LDA run on orthorhombic Cr3Mn2Mo2Ru in Pmmm, orthorhombic, 9 GPa finished: N(E) within ~0.2 eV of EF = 1.135 states/eV per atom, spin polarisation in the vicinity of the Fermi level = 18.43 %, largest local magnetic moment (spin contribution) = 2.284 Bohr magnetons
OFR2 run on monoclinic Mo5V2 in C2/m, monoclinic finished: mean atomic volume = 14.7 A^3/atom
r2SCAN+rVV10 run on monoclinic N2SnZn in P21/c, monoclinic (remark: doubtful: it includes the strain energy of another functional's geometry) finished: total energy with respect to the R3m structure = -43.18 meV atom⁻¹
rVV10 run on C6H2Cl2O4 in P21/c, at 6 GPa finished: me* = 2.48 mₑ
PBEsol run on PtPdNi6Si4 in Pm finished: enthalpy of formation = -0.61 eV/atom
PBEsol run on ZrRh2Ga in Fm-3m finished: N(E) within ~0.2 eV of EF = 0.838 states/eV per atom, avg. Fermi velocity vF = 3.014 10⁵ m/s
r2SCAN run on NaCdInCl6 in P312 finished: me* = 0.50 mₑ
HSE06 run on hexagonal AsKRb2 in P63/mmc, hexagonal finished: mean atomic volume = 41.1 A^3/atom
HSE06 run on orthorhombic Bi2CsNaO12Ti4 in Amm2, orthorhombic, -0.5% biaxial strain parallel to (001) finished: longest Na–neighbour distance in the first coordination sphere = 2.633 Å, lattice strain Δd/d0 of the (001) planes = 0.586 %
SOGGA run on Ta2GaSi in P63/mmc finished: mean atomic volume = 17.0 A^3/atom
PET-OMAD-S (machine-learned potential) run on α-Mg2V2O7 in P21/c finished: mean atomic volume = 11.7 A^3/atom [experiment: volume = 11.74 Å³/atom (diffraction)]
HSE06 run on tetragonal Al3Ni2 in I4/mmm, tetragonal finished: enthalpy of formation = -0.58 eV/atom [experiment: Al3Ni2 (δ, P-3m1): formation enthalpy = -282.6 kJ/mol, or -0.5858 eV/atom]
r2SCAN+D4 run on HgO in P3221 finished: theoretical VBM–CBM gap = 1.75 eV [experiment: HgO (Pnma): band gap = 1.9 eV (powder)]
r2SCAN run on trigonal Hf3N6VZr2 in P3m1, trigonal, -1% biaxial strain parallel to (0001) finished: lattice strain Δd/d0 of the (0001) planes = 0.504 %
r2SCAN run on tetragonal O4TiV in I41md, tetragonal, uniaxial strain ε = +1% along [100] (remark: doubtful: the reference from which the result counts may be unsound) finished: strain energy = 0.819 meV atom⁻¹
rVV10 run on tetragonal CO2 in P42/mnm, tetragonal finished: me* = 0.71 mₑ
PBEsol run on IrGa in Pnma finished: N(E) within ~0.2 eV of EF = 0.482 states/eV per atom
OFR2 run on monoclinic C2H4Sb4 in P21/c, monoclinic, +2% biaxial strain parallel to (010) finished: N(E) within ~0.4 eV of EF = 0.157 states/eV per atom
PET-OMat-S (machine-learned potential) run on tetragonal BiGa4Nb4Sb3 in I4mm, tetragonal finished: C44 = 77.18 GPa, Voigt-Reuss-Hill Poisson ratio ν_VRH = 0.273, longitudinal sound speed in the polycrystalline material = 4.701 km s⁻¹, transverse wave speed cT in a polycrystalline solid = 2.627 km s⁻¹, Debye temperature ΘD from the average sound velocity = 321.1 K
HSE06 run on orthorhombic B2Ir in Pmmn, orthorhombic, 20 GPa finished: N(E) within ~0.2 eV of EF = 0.203 states/eV per atom
LDA run on LiCaBN2 in I-4m2 (remark: doubtful) finished: hole effective mass (harmonic mean over directions) = 2.938 mₑ
HSE06 run on rhombohedral CO3Pb in R32, rhombohedral finished: theoretical smallest direct gap = 5.064 eV [experiment: CO3Pb (Pnma): band gap = 4.4 eV]
HSEsol run on NbMo3Co3 in P-6m2, -2.25% uniaxial strain along [11-20] finished: N(E) within ~0.2 eV of EF = 0.617 states/eV per atom
PET-OMAD-S (machine-learned potential) run on monoclinic Ge7SiSn2 in Cm, monoclinic finished: enthalpy of formation = 0.04 eV/atom
PBEsol run on orthorhombic GaN3ScY in Imm2, orthorhombic, 7.5 GPa finished: me* = 0.33 mₑ
PBEsol run on LaCu2Ga2 in P4/nmm finished: frequency of the lowest Γ-point optical mode (negative values denote imaginary frequencies) = 42.67 cm⁻¹
BEEF-vdW run on cubic BPt6Ti2 in Fm-3m, cubic finished: theoretical VBM–CBM gap = 0.00 eV
HSE06@PBE run on m-O2Zr, uniaxial strain ε = -4.5% along [001] finished: theoretical smallest direct gap = 5.934 eV [experiment: unstrained O2Zr (monoclinic, P21/c): smallest direct gap = 5.3 eV (electron energy loss spectroscopy)]
PBEsol run on KAgO2 in C2/m finished: total energy with respect to the Pmmm structure = 5.39 meV atom⁻¹, hole effective mass (harmonic mean over directions) = 1.681 mₑ, GH = 17.67 GPa, VRH-averaged elastic modulus E = 47.28 GPa, Voigt-Reuss-Hill Poisson ratio ν_VRH = 0.337
PBEsol+DMFT run on tetragonal CoGe2 in P42/mnm, tetragonal finished: largest local d moment surviving at long times in the paramagnet = 0.164 Bohr magnetons, max. instantaneous d moment = 1.346 Bohr magnetons, ratio of the quasiparticle effective mass to the band mass = 1.260
r2SCAN+SOC run on Lu8O8H7F in R3m, at 10 GPa finished: me* = 0.86 mₑ
SevenNet-l3i5 (machine-learned potential) run on Hf2Mn3Fe in R-3m finished: C44 = 29.95 GPa, Voigt-Reuss-Hill Poisson ratio ν_VRH = 0.402, longitudinal sound speed in the polycrystalline material = 4.202 km s⁻¹, transverse wave speed cT in a polycrystalline solid = 1.700 km s⁻¹, Debye temperature ΘD from the average sound velocity = 235.9 K